Computed values

* AgInCuSn (Pm), +2.4% biaxial strain in the (001) plane: PBEsol (remark: doubtful) mean in-plane stress (negative in compression) 1.989 GPa
* monoclinic ordered W0.125Mo0.875 (P2/m, no. 10), +1.2% biaxial strain in the (100) plane: LDA lattice parameter a 2.672 Å, lattice parameter b 8.932 Å, unit-cell parameter c 5.237 Å, mass density 11.55 g/cm3, average distance from each atom to its closest neighbor 2.672 Å, smallest first-neighbour distance of tungsten 2.672 Å
* CaMgH4 (P4/mmm): PET-MAD-S 1.6 (machine-learned potential) ΔEf -0.36 eV/atom
* hexagonal VB2: rSCAN volume per atom 7.8 Å^3/atom; vs measured: volume = 7.82 Å³/atom (diffraction)